## NaAgAl2S4 (space group I-4), -1% biaxial strain in the (001) plane
HISS results
calculated band gap: 4.2 eV

## SnSiO4 (space group I-4), +4.5% biaxial strain in the (001) plane, other dimensions held
PBEsol+D3(BJ) results
calculated band gap: 3.5 eV

## AlAsBN (space group Pmm2)
DFT-HSE06 results
calculated band gap: 0.0 eV

## AlMg2Zn3 (space group R-3m), biaxially strained by +0.8% in the (0001) plane
N12 results
calculated band gap: 0.0 eV

## MgH2 (space group Pnma)
GLLB-SC results
calculated band gap: 4.3 eV

## MgSm2Y (space group P4mm)
r²SCAN+SOC results
calculated band gap: 0.0 eV

## BIn2P3 (space group I-4m2), biaxially strained by -3.6% in the (001) plane
DFT-HSE06 results
calculated band gap: 0.9 eV

## Sc3SiTe2 (space group C2/m)
r²SCAN+SOC results
calculated band gap: 0.0 eV

## AlInS3 (space group R3m), biaxially strained by +1.5% in the (0001) plane
r²SCAN+D4 results
calculated band gap: 2.3 eV

## AsLi3Se4 (space group P-43m)
DFT-r2SCAN results
calculated band gap: 0.4 eV

## Ir2PtTi3 (space group P4/mmm), biaxially strained by -1.2% in the (001) plane
PBEsol+DMFT results
calculated band gap: 0.0 eV

## B2BaSe5Sr (space group P1), at the lattice parameters of BaSrB2S5
DFT-PBEsol results
calculated band gap: 1.5 eV

## ordered Ba0.5Sr0.5Te (space group P4/mmm)
DFT-HSE06 results
calculated band gap: 2.4 eV

## BaLi2S2 (space group I4/mmm)
DFT (LDA) results
calculated band gap: 1.8 eV

## Ag2Al2Cu2IrNi (space group P-4m2)
DFT-HSE06 results
calculated band gap: 0.0 eV

## SrPd2In (space group P63/mmc), +1% uniaxial strain along [11-20], other dimensions held
DFT-HSE06 results
calculated band gap: 0.0 eV

## ClSbSr4Te2 (space group I4/mmm), +2.4% biaxial strain parallel to (100), zero out-of-plane strain
r²SCAN50 results
calculated band gap: 3.9 eV

## HfTa2W3 (space group Cmm2)
DFT-HSE06 results
calculated band gap: 0.0 eV

## Sr2MgBN3 (space group P4/mmm)
r²SCANh results
calculated band gap: 1.5 eV

## CSe2TaV (space group P3m1), +1.5% biaxial strain parallel to (11-20), zero out-of-plane strain
DFT (LDA) results
calculated band gap: 0.0 eV

## MgZrIrIn (space group F-43m)
DFT-HSE06 results
calculated band gap: 1.1 eV

## O6PbRuTe (space group P312), under an applied pressure of 5 GPa
vdW-DF2 results
calculated band gap: 0.0 eV

## BiInSn (space group Cm)
DFT-HSE06 results
calculated band gap: 0.0 eV

## HfTi2Te6 (space group P-31m), -3% biaxial strain in the (0001) plane, other dimensions held
HSE06+D3(BJ) results
calculated band gap: 0.0 eV

## Au3InSn2 (space group P-6m2)
HSEsol results
calculated band gap: 0.0 eV

## H6PdSr (space group R-3m), at the lattice parameters of SrNiH6
DD-r²SCANH results
calculated band gap: 2.9 eV

## Hf2ZrSnSe8 (space group P3m1), +2.4% shear strain between [11-20] and [0001]
rVV10 results
calculated band gap: 0.2 eV

## AsLaO6Pt (space group P312), at the lattice parameters of LaPtSbO6
GW (G0W0@HSE06) results
calculated band gap: 4.6 eV

## ordered HgSe0.5S0.5 (space group P1)
HSE06+D3(BJ) results
calculated band gap: 1.9 eV

## PSrZn2 (space group I-4m2)
DFT-HSE06 results
calculated band gap: 0.0 eV

## Ag2KPS4 (space group I-42m)
CAM-B3LYP+SOC results
calculated band gap: 5.3 eV
measured: band gap 2.92 eV (powder, optical absorption edge)

## GaAlNAs (space group P2221), +1% biaxial strain in the (010) plane
DFT-HSE06 results
calculated band gap: 0.0 eV